Computed values

With HSE06, we obtain for the neutral V(Nb) defect in TiNbGe in P6̄2m (27-atom supercell, referenced to the pure elements) (remark: doubtful: it includes the strain energy of another functional's geometry) an E_f of 2.79 eV. Calculations on GeCr₂VSe₆ in R3 with HSE06 yield a largest local magnetic moment (spin contribution) of 3.126 μB. Calculations on the Ti₄MoIr₅(101) surface in P4/mmm (8.5 Å thick film) with HISS (remark: doubtful: it includes the strain energy of another functional's geometry) yield a specific surface energy of 2.94 J m⁻². Calculations on a thin film exposing the (001) face of LaSn (thickness ~13 Å, Eu replacing the outermost La atoms) with HSE06 yield a calculated E_gap of 0.00 eV. Calculations on the PdAu₂In(100) surface in I4̄m2 (6.2 Å thick film) with r²SCAN yield a specific surface energy of 1.07 J m⁻². With optB86b-vdW, we obtain for the neutral V(Mg) defect (site 1 of 2) in Mg₄ZrNb₃N₈ in R3̄m (32-atom supercell, referenced to the pure elements) (remark: doubtful: it includes the strain energy of another functional's geometry) an E_f of 3.22 eV. Calculations on a 2D sheet of In₄Ga₂Te₃Se₃ in Cm (1-layer slab) with rVV10 (remark: doubtful) yield an EA of 4.47 eV. Calculations on the (10-10) surface of Y2ZrN3 in P-3m1 (11.6 Å film) with HSE06 (remark: doubtful: it includes the strain energy of another functional's geometry) yield a specific surface energy of 2.27 J m⁻². Calculations on Cd substituting for B (next to 4 N) in B5N4As in Imm2 (1 in 25) with r²SCAN yield a lattice parameter a of 2.738 Å, a b lattice parameter of 13.93 Å, a lattice parameter c of 3.949 Å, a ⟨dNN⟩ (dopant site, 4-fold coordination) of 2.056 Å and a per-atom volume change ΔV/V0 of 4.057 %. Calculations on the Sn(Al) defect (site 1 of 3) in Y₂IrPt₃Al₄ in P4̄m2 (on 1 of 16 sublattice sites) with PET-OMAD-S (machine-learned potential) yield a substitutional energy of 0.65 eV. Calculations on the (010) surface of Mg2PtAg3O6 in C2/m (13.8 Å film) with r²SCAN yield a workfunction of 5.00 eV. With PBEsol, we obtain for Cd substituting for Ti in δ′-Ti2N in I41/amd (1 in 20) a D(E) averaged from about 0.4 eV below to about 0.4 eV above EF of 0.530 states/eV per atom. Calculations on a 2D sheet of YFBr₂ in P6₃/mmc (thickness of 2 layers) with rev-vdW-DF2 yield a VBM depth below vacuum of 7.59 eV. Calculations on the Y₃PSb₂(100) surface in I4/mmm (10.5 Å thick film) with HSE06 yield a workfunction of 3.88 eV. With LDA, we obtain for the As(S) defect in LiLuS₂ in R3̄m (on 1 of 14 sublattice sites) (remark: doubtful: the moment doesn't fit the electron count, so bands are partly filled on this k-mesh) a net μ_spin per cell of 0.549 μB and a largest local magnetic moment (spin contribution) of 0.144 μB. With r²SCAN, we obtain for a neutral In-on-Rh antisite in MgRh2In in P4/mmm (32-atom cell) a D(E) averaged from about 0.4 eV below to about 0.4 eV above EF of 0.259 states/eV per atom. With SevenNet-l3i5 (machine-learned potential), we obtain for BaSr2Sc2O6 in I4/mmm a second-order elastic constant C44 of 45.47 GPa, a VRH Poisson's ratio of 0.305, a polycrystalline longitudinal sound velocity of 5.771 km s⁻¹, a transverse sound velocity vt of the polycrystalline aggregate of 3.059 km s⁻¹ and a Debye temperature from elastic constants of 401.5 K. With WC, we obtain for Au₈SiGeO₈ in P4̄ (remark: doubtful: it includes the strain energy of another functional's geometry) a mixing energy relative to Au₄SiO₄ and Au₄GeO₄ in the P42/n structure of -0.067 meV/atom. With r²SCAN+rVV10, we obtain for the Hf(Zr) defect in ZrHg in P4/mmm (on 1 of 16 sublattice sites) a D(E) averaged from about 0.4 eV below to about 0.4 eV above EF of 0.886 states/eV per atom. With PBEsol, we obtain for a neutral C interstitial in LaPt2ZnSi in P4/nmm (30-atom cell) a D(E) averaged from about 0.4 eV below to about 0.4 eV above EF of 0.559 states/eV per atom. Calculations on IrRh₂NiAl₄ in R3̄m with HISS yield a calculated E_gap of 0.00 eV. Calculations on the Pb(Al) defect in aluminium antimonide (AlSb) in F4̄3m (on 1 of 27 sublattice sites) with r²SCAN yield a lattice parameter a of 6.204 Å, a ⟨dNN⟩ (dopant site, 4-fold coordination) of 2.928 Å and a per-atom volume change ΔV/V0 of 1.299 %. Calculations on the F(O) defect (6-fold site) in tetragonal double perovskite barium holmium tantalate (16.7% F-doped) with HSE06 (remark: doubtful) yield a calculated maximum gap around the Fermi energy of 5.109 eV, a net μ_spin per cell of 3.667 μB and a largest local magnetic moment (spin contribution) of 3.883 μB. Calculations on CuHg₂BSe₂S₂ in P1 with PBEsol yield a mixing energy relative to CuHg₂BS₄ and CuHg₂BSe₄ in the I4̄ structure of -0.152 meV/atom. Calculations on TiRuIrSn in I4̄m2 with r²SCAN yield a D(E) averaged from about 0.4 eV below to about 0.4 eV above EF of 0.328 states/eV per atom. With HSE06, we obtain for Sn substituting for In in Zr2PdCu3In2 in P-4m2 (1 in 8) a substitutional energy of 0.02 eV. With PBEsol, we obtain for the Ru(Mn) defect in a sheet of Mn₂NiO₈ (on 1 of 6 sublattice sites) a calculated highest occupied to lowest unoccupied eigenvalue gap of 0.000 eV. With PET-OMAD-S (machine-learned potential), we obtain for TiNbMo₅ in Fmm2 an average volume per atom of 15.7 Å^3/atom. Calculations on the (101) surface of lanthanum orthotantalate (LaTaO₄) in I4₁/a (4.9 Å thick film) with HSE06 yield a VBM depth below vacuum of 7.81 eV. With LAK, we obtain for the neutral Sb(Sr) defect in Sr₄Sb₃ in I4̄3d (28-atom host supercell) a D(E) averaged from about 0.4 eV below to about 0.4 eV above EF of 0.556 states/eV per atom. With HSE06, we obtain for a (100) film of RuRh3 (about 8 Å thick) a D(E) averaged from about 0.2 eV below to about 0.2 eV above EF of 1.167 states/eV per atom. With HSE06, we obtain for the (11-20) surface of Cd2ZnSe3 in P3m1 (10.5 Å film) a calculated lowest direct band-gap energy E_dir of 2.253 eV. In the lab, bulk Cd2ZnSe3 (alloy, P63mc) shows a band gap of 1.99 eV (295 K, photoluminescence).